* SnNi4SiO8 (#216), at 4 GPa: SevenNet-l3i5 (machine-learned potential) (remark: without LO-TO splitting) top zone-centre optical mode 793 1/cm
* HfZnS3 (#167): MACE-MPA-0 (machine-learned potential) elastic stiffness coefficient c44 31.60 GPa, highest zone-center phonon frequency of the computed cell 360.9 1/cm, Poisson's ratio from the Hill-averaged bulk and shear moduli 0.330, longitudinal wave velocity of the polycrystalline aggregate 4.887 km/s, transverse wave speed c_T in a polycrystalline solid 2.464 km/s, Θ_D (elastic) 297.9 K
* trigonal BaSi2 (P-3m1), -0.75% biaxial strain in the (11-20) plane: r2SCAN+SOC density of electronic states g(E) within roughly 0.2 eV on either side of the Fermi level 0.290 states/eV per atom, average band velocity magnitude at E_F 5.687 10⁵ m/s, elastic strain energy 1.027 meV per atom, average in-plane normal stress (+ tensile, − compressive) -0.855 GPa
* NaLuTe2 (R-3m), on the lattice of NaLaTe2: r2SCAN mean NN distance 3.204 angstrom, avg. NN distance at the Lu site (6 neighbors) 3.136 angstrom
* Ni2SrSi2 (#139), -1.2% equibiaxial strain in (001): r2SCAN cell parameter a 4.000 angstrom, c 10.37 angstrom, volumetric mass density 5.229 g/cm^3, mean NN distance 2.463 angstrom, minimum first-shell distance around Si 2.279 angstrom, longest Si–neighbour distance in the first coordination sphere 2.279 angstrom
* Al5Ag (#2): PBEsol wavenumber of the lowest-lying optical phonon at the Brillouin zone centre (negative if imaginary) 79.78 1/cm, electron-phonon mass enhancement parameter λ 0.401, electron mean free path (EMFP) at room temperature 14.97 nm
* MnCs2Cl4Br2 (#139): PBEsol electron effective mass m* 0.86 m₀
* gamma-GaSe (R3m): r2SCAN+D3(BJ) V/N 24.5 Å³ per atom; vs expt.: GaSe (P63/mmc): volume 24.24 Å³/atom (diffraction)
* GaPtMg2Sr (#107): PBEsol V/N 22.5 Å³ per atom
* AlGaAsSb (#25), at 3 GPa: HSE06 calculated E_g (direct) 1.109 eV
* Sr3AsBr3 (#221): PET-MAD-S 1.6 (machine-learned potential) longitudinal wave velocity of the polycrystalline aggregate 3.831 km/s, transverse wave speed c_T in a polycrystalline solid 2.265 km/s, Θ_D (elastic) 228.5 K
* RbClF6 (#166): PBEsol (remark: doubtful: two programs disagree under PBEsol) V/N 16.2 Å³ per atom
* RbHI2 (C2/c): HSE06 calculated band gap 4.77 eV
* HgCd3Sb4As4 (#160): r2SCAN cell parameter a 7.820 angstrom, c 17.41 angstrom, volumetric mass density 7.156 g/cm^3, mean NN distance 2.825 angstrom, average bond length from As to its 6 closest atoms 2.860 angstrom
* RhCo3As4 (#6): r2SCAN V/N 13.8 Å³ per atom
* KMgSbCl6 (P312): PET-MAD-S 1.6 (machine-learned potential) (remark: without LO-TO splitting) top zone-centre optical mode 287 1/cm